At the PBEsol level, orthorhombic Fe₃Pt₂ [Immm] shows a density of states at the Fermi level of 0.924 states/eV per atom, a spin polarisation near the Fermi level of -60.56 % and a largest spin moment on one atom of 2.854 μB. According to LDA, PtSTe [P3m1] has a volume of 20.9 Å³/atom. At the PET-OMAD-S (machine-learned potential) level, GaAlN2 [R-3m] shows an elastic constant C44 of 128.9 GPa, a Poisson's ratio (Hill average) of 0.239, a longitudinal speed of sound in a polycrystal of 8.923 km/s, a transverse speed of sound in a polycrystal of 5.227 km/s and an elastic Debye temperature of 834.0 K. In the lab, PbSnO3 (Fd-3m) shows a band gap of 2.8 eV (powder, UV-vis diffuse reflectance). According to HSE06@PBE, cubic perovskite lead metastannate has a computed smallest direct gap of 3.830 eV. According to LDA, MgPbZnS3 [Imm2] has a computed band gap of 0.56 eV. According to PBEsol, monoclinic Ru₂PdPtSi₄ [Pm] (remark: doubtful: it includes the strain energy of another functional's geometry) has a formation energy of -0.70 eV/atom. At the r²SCAN level, rhombohedral Al₅Y₂N₇ [R-3m] (fixed Y₂Sc₅N₇ cell) shows a computed band gap of 1.45 eV. At the PBE level, orthorhombic Ni₃Pt₃Fe₂ [Cmmm] (-3% strain applied along the [010] axis) shows a longest distance from Pt to its first shell of neighbours of 2.718 Å and a mean transverse strain of 1.183 %. According to PBE, monoclinic Zn₅MgO₆ [Cm] ((001)-plane biaxial strain: +1.6%, cell clamped out of plane) has a hole mass (harmonic mean over directions) of 0.562 m_e, an energy relative to the unstrained cell of 5.079 meV/atom and a mean in-plane stress, positive in tension of 4.208 GPa. According to PBE0@PBE, orthorhombic InB₂N₃ [Fmm2] has a computed band gap of 3.92 eV. At the PBE level, monoclinic Ag₂KCs₃Sb₂ [Pm] shows a formation energy of -0.40 eV/atom. According to SevenNet-0 (machine-learned potential), Pd4GeSi3 [Pmc21] (remark: doubtful: it relaxed to a cell whose proportions differ from the given one's by over 8%; without LO-TO splitting) has a highest zone-center phonon frequency of 322 cm-1.